PBE+D3(BJ) run on In2SeS (space group Pm), substitutional As on the S site (site 2 of 2), 1 in 8 finished: ΔE_sub = 1.76 eV
PW91 run on Sc3BiO6 (space group R3), neutral Sc-on-Bi antisite, 40-atom cell finished: calculated widest DOS gap near the Fermi level EF = 3.266 eV, calculated energy gap between occupied and unoccupied states = 3.266 eV
GGA-PBE run on Tl2Ga2Se2TeS (space group Fmm2) finished: ω_max(Γ) of the simulation cell = 304.5 1/cm
LDA run on SnTaS4 (space group P2/m), free-standing 2D crystal, 1 layer finished: formation energy = -0.75 eV/atom
GGA-PBEsol run on TiCo (space group Pm-3m) (remark: doubtful) finished: unit-cell parameter a = 2.939 Å, mass density = 6.987 g/cm^3, average nearest-neighbor distance = 2.545 Å, shortest interatomic distance = 2.545 Å; vs observed: a = 2.994 Å (cubic)
GGA-PBE run on WGeSi, (110) film, about 14 Å thick finished: unit-cell parameter a = 4.648 Å, b lattice parameter = 8.078 Å, average nearest-neighbor distance = 2.581 Å, thickness between the outermost atoms = 12.03 Å
WC run on Fe2Cr, thin film exposing the (10-10) face, about 10 Å thick ({211} on the underlying cubic axes) finished: work function φ = 4.54 eV
GGA-PBEsol run on PdCaF6 (space group R-3), substitutional La on the Ca site, 1 in 4 (remark: doubtful) finished: unit-cell parameter a = 5.251 Å, change in cell volume per atom = 2.724 %
PBE+D3(BJ) run on TiPt2Se6 (space group P-3m1), neutral Ti vacancy, 36-atom cell, from the pure elements finished: defect formation energy = 4.81 eV
GGA-PBE run on Au4Rb3Cs (space group P4/mmm) finished: Hill-averaged shear modulus GH = 7.05 GPa, polycrystalline Young's modulus (Hill) = 17.55 GPa, elastic constant C11 = 20.79 GPa, elastic constant C12 = 7.07 GPa
r²SCAN run on SnNaP(11-20) (space group P63mc), 5.8 Å film finished: ionization energy = 4.36 eV
GGA-PBE run on SiGe(11-20) (space group P3m1), 5.9 Å film, hydrogen-capped finished: ionization energy = 4.76 eV
RPBE run on TiHfO4(0 0 1) (space group P2/c), 10.2 Å film finished: ionization energy = 5.91 eV
GGA-PBEsol run on In4BrClI2 (space group Cm) finished: polycrystalline transverse sound velocity = 1.298 km/s, Debye characteristic temperature from elastic data = 136.1 K
SevenNet-l3i5 (machine-learned potential) run on FeMnVTi (space group P4mm) finished: average volume per atom = 12.5 A^3/atom
r²SCAN run on Ni4PtRuSi6 (space group I-42m) (remark: doubtful: the cell and its end members may not have kept one structure) finished: formation energy referenced to the P-4m2 phases of PtNi2Si3 and RuNi2Si3 = -2.980 meV per atom
r2SCAN+rVV10 run on LuAsO4 (space group I41/amd), neutral vacancy on the Lu sublattice, 48-atom cell finished: calculated widest DOS gap near the Fermi level EF = 4.360 eV, calculated energy gap between occupied and unoccupied states = 0.000 eV
GGA-PBE run on Ba2ZrSnO6 (space group Fm-3m) finished: calculated band gap = 3.77 eV; vs observed: BaZr0.5Sn0.5O3 (alloy, Pm-3m): band gap 4.2 eV (UV-vis diffuse reflectance at room temperature)
LDA run on LiSbO2 (space group P4mm), sheet, 1 layer finished: calculated band gap = 1.62 eV
PBE+D3 run on InSe (space group R3m), free-standing 2D crystal, 3 layers finished: ionization energy = 5.48 eV
MACE-MPA-0+D3(BJ) (machine-learned potential) run on Cd2SeTe (space group R3m) finished: formation energy = -0.45 eV/atom
MACE-MPA-0 (machine-learned potential) run on CdAs2O6(11-20) (space group P-31m), 9.8 Å film finished: surface formation energy = 0.88 J m⁻²
GGA-PBEsol run on PdCo, thin film exposing the (001) face, about 9 Å thick ({311} on the underlying cubic axes) finished: N(E) within ~0.2 eV of EF = 1.297 states/eV per atom, spin polarization near the Fermi level = -77.91 %, maximum spin magnetic moment on a single atom = 1.956 Bohr magnetons
GGA-PBEsol run on antifluorite Li2Se (space group Fm-3m) finished: static relative permittivity = 7.9